Calculated properties

compound; space group; system; functional; cell volume per atom [Å³ per atom]; lab value
hexagonal SnAuHf₄N₂; P6̄m2; -; r2SCAN+rVV10; 16.1; -
orthorhombic Hf₄SeS; Amm2; -; SG4; 19.5; -
tetragonal Al₄Cu₂MoNb; P4̄m2; -; DFT-LDA; 14.2; -
L12 Al₃Ta; -; -; HSE06 hybrid DFT; 15.7; Al3Ta (I4/mmm): volume = 15.75 Å³/atom (293 K, diffraction)
monoclinic Ta₂YLuO₈; P2; -; HSE06 hybrid DFT; 12.1; -
Ag2GaAlS4; I-4; -; r2SCAN meta-GGA; 21.3; -
tetragonal SnV₂; I4/mmm; (100)-plane biaxial strain: -1%; PET-OMat-S (machine-learned potential); 15.8; -
tetragonal Ga₂RhV₅; P4̄m2; -; MACE-MPA-0 (machine-learned potential); 13.6; -